DFT results

| Compound | Symmetry | Case | experimental value | Functional | Volume [A^3/atom] |
|---|---|---|---|---|---|
| RuTiS4 | Cmmm | P = 5 GPa | - | PET-OMat-S (machine-learned potential) | 17.9 |
| KSrN | P4_2/mmc | - | - | PET-MAD-S 1.6 (machine-learned potential) | 26.1 |
| Al3NPAs | P3m1 | (0001)-plane biaxial strain: +2% | - | DFT (LDA) | 17.7 |
| InGa3N3As | Amm2 | - | - | DFT-PBE | 15.4 |
| Li2HfMoO6 | R3 | -0.8% biaxial strain in the (0001) plane | - | DFT-PBEsol | 10.9 |
| Ti2Ru4RhAl3 | P4mm | - | - | PET-OMat-S (machine-learned potential) | 14.0 |
| cubic pyrochlore bismuth pyrotitanate | - | - | - | SevenNet-l3i5 (machine-learned potential) | 12.8 |
| MoP (molybdenum phosphide) | P-6m2 | - | volume = 14.35 Å³/atom (diffraction) | DFT-PBEsol | 14.2 |